## ClI₃ in Cmc2₁, orthorhombic
r2SCAN+rVV10 results
heat of formation: -0.06 eV/atom

## GeHgSe₄Sr in Ama2, orthorhombic
r2SCAN+rVV10 results
calculated lowest direct bandgap: 1.44 eV
calculated band-gap energy (incl. SOC): 1.40 eV
observed: optical gap = 2.42 eV (at an unstated temperature), band gap = 2.42 eV (powder)

## Y2CoNiGe4 in Amm2
DFT (r2SCAN) results
Ge 4s electron count per atom (filled states): 1.4
occupied Ge 4s band center relative to the Fermi level: -9.24 eV
Ge 4p electron count per atom (filled states): 2.9
occupied Ge 4p band center relative to the Fermi level: -3.58 eV

## Sc4Ni3Ga16 in P4/mmm
DFT (r2SCAN) results
Vzz at the Sc nucleus: 1.39 ×10²¹ V/m²
Sc quadrupolar asymmetry parameter ηQ: 0.46
magnitude of e²qQ/h at the Sc site: 7.38 MHz
highest pure quadrupole resonance frequency of scandium: 1.55 MHz

## Ca₃RhSn in Fmmm, orthorhombic
DFT (r2SCAN) results
ρλ along the worst axis: 47.4 ×10⁻¹⁶ Ω m²

## Ti2FeIr in P4/mmm
DFT (r2SCAN) results
log-log slope of magnetic moment versus volume: 2.78
bulk modulus: 185 GPa

## Ge₂NaPd₂ in I4/mmm, tetragonal
DFT (r2SCAN) results
reflectivity (450 nm): 53 %
reflectivity (550 nm): 52 %
reflectivity (633 nm): 60 %
reflectivity (650 nm): 60 %

## B₄GeO₇ in Pmn2₁, orthorhombic
DFT (r2SCAN) results
energy above the hull (EAH): 33 meV/atom
cohesive energy: 6.36 eV/atom
mass density: 3.81 g/cc

## Ti2NiPdSn2 in Pm
r2SCAN shifted to the HSE06 gap results
calculated energy difference ΔE (absorption onset minus band gap): 0.72 eV
direct absorption onset at α = 10 μm⁻¹: 1.38 eV
direct absorption coefficient at 589 nm: 75 per μm
maximum theoretical PV efficiency for a 0.5-micrometer-thick absorber (direct absorption only): 7.4 %

## HfTi₈ in I4/mmm, tetragonal
DFT (r2SCAN) results
density of electronic states at εF: 1.55 per eV per atom

## Au₂YZn₃ in P6/mmm, hexagonal
DFT (r2SCAN) results
heat of formation: -0.54 eV/atom

## Ti2RuS4 in C2/m
DFT (r2SCAN) results
bare Drude plasma energy: 2.79 eV
minimum unscreened ħω_p over polarizations: 2.28 eV
energy of the lowest plasmon mode: 8.57 eV
solar energy absorption of an opaque layer: 52 %
daylight transmission at 10 nm thickness: 38 %
width of the hyperbolic frequency range: 0.00 eV